{"formula": "KLuO₂ (potassium lutetium oxide)", "sg": "R3̄m", "xc": "HSE06", "theoretical E_gap [eV]": 5.55}
{"formula": "Fe-Ni-Pd compound Fe₂NiPd", "sg": "Pmmm", "xc": "r²SCAN", "total magnetic moment per atom [μB/atom]": 1.76}
{"formula": "CsMoI₄ (cesium molybdenum iodide)", "sg": "C2/m", "xc": "r2SCAN+rVV10", "density ρ [g/cm^3]": 4.79, "signed distance to the hull of all other phases (positive above) [meV/atom]": 63, "cohesive energy [eV/atom]": 2.91}
{"formula": "K-Ba-Bi compound K₇Ba₄Bi₅", "sg": "I4̄", "xc": "r²SCAN", "total magnetic moment per atom [μB/atom]": 0.00}
{"formula": "ZnSi3C2N2", "sg": "P-4m2", "xc": "r²SCAN", "atomic volume [Å3/atom]": 10.3}
{"formula": "KMgFeTe₃ (potassium magnesium iron telluride)", "sg": "Cmcm", "xc": "r²SCAN", "total magnetic moment per atom [μB/atom]": 0.00}
{"formula": "trilithium niobate", "sg": "P2/c", "xc": "r²SCAN", "atomic volume [Å3/atom]": 9.3, "experiment": "Li3NbO4 (C2/m): volume 9.39 Å³/atom (20 K, diffraction)"}
{"formula": "Y₃Co₃Sb₄ (yttrium cobalt antimonide)", "sg": "Fdd2", "xc": "r²SCAN", "maximum on-site magnetic moment [μ_B]": 1.50, "magnetisation μ0M [T]": 0.00, "Fermi-level spin polarization magnitude [%]": 0.0, "energy gain of the FM state over the most stable alternative spin configuration [meV per magnetic atom]": -55}
{"formula": "SrTeI", "sg": "P4/nmm", "xc": "r²SCAN", "total magnetic moment per atom [μB/atom]": 0.00}
{"formula": "Li₂Cu₂HfS₄ (lithium copper hafnium sulfide)", "sg": "I4̄2m", "xc": "PBE", "atomic volume [Å3/atom]": 20.6}
{"formula": "antiperovskite InSm₃N", "xc": "PBE", "bulk modulus B0 [GPa]": 81}
{"formula": "hexagonal antiperovskite Ba3SbN", "sg": "P63/mmc", "xc": "r²SCAN", "atomic volume [Å3/atom]": 33.3}
{"formula": "lead tetraborate", "sg": "Pmn2₁", "xc": "an optimally tuned hybrid with spin-orbit coupling", "theoretical E_gap [eV]": 6.16}
{"formula": "wurtzite lithium fluoride", "xc": "PBE0", "formation energy per atom [eV/atom]": -3.07, "experiment": "LiF (NaCl type, Fm-3m): formation enthalpy -613 kJ/mol (298 K)"}
{"formula": "Rb₂HgNiCl₆ (rubidium mercury nickel chloride)", "sg": "I4/mmm", "xc": "HSE06", "total magnetic moment per atom [μB/atom]": 0.00}
{"formula": "RbGaSb₂ (rubidium gallium antimonide)", "sg": "Cc", "xc": "r2SCAN+rVV10", "signed distance to the hull of all other phases (positive above) [meV/atom]": -10}
{"formula": "PdI₂Br₂", "sg": "P2/c", "xc": "rev-vdW-DF2", "density ρ [g/cm^3]": 5.79}
{"formula": "ZrTiSe2", "sg": "P-6m2", "xc": "r²SCAN", "atomic volume [Å3/atom]": 18.6}
{"formula": "lead thiosilicate", "sg": "P2₁", "xc": "PBE", "total magnetic moment per atom [μB/atom]": 0.00}
{"formula": "ordered Ba₀.₅Sr₀.₅I₂", "sg": "P2/m", "xc": "r2SCAN+rVV10", "atomic volume [Å3/atom]": 48.2}
{"formula": "Mn₄P₂Se", "sg": "Pmmn", "xc": "r²SCAN", "maximum on-site magnetic moment [μ_B]": 4.14, "magnetisation μ0M [T]": 0.00, "energy gain of the FM state over the most stable alternative spin configuration [meV per magnetic atom]": -457}
{"formula": "iron(III) oxyhydroxide", "sg": "Pca2₁", "xc": "r2SCAN+U", "atomic volume [Å3/atom]": 8.3, "experiment": "FeO(OH) (Cmc21): volume 9.31 Å³/atom (diffraction)"}
{"formula": "Lu-Rh-Pd-Sn compound Lu₃RhPd₂Sn₃", "sg": "P6̄2m", "xc": "r²SCAN", "total magnetic moment per atom [μB/atom]": 0.00}
{"formula": "HgSi₂O₄Cl₂", "sg": "R3̄m", "xc": "r2SCAN+rVV10", "shear elastic modulus [GPa]": 14, "elastic modulus (E) [GPa]": 37}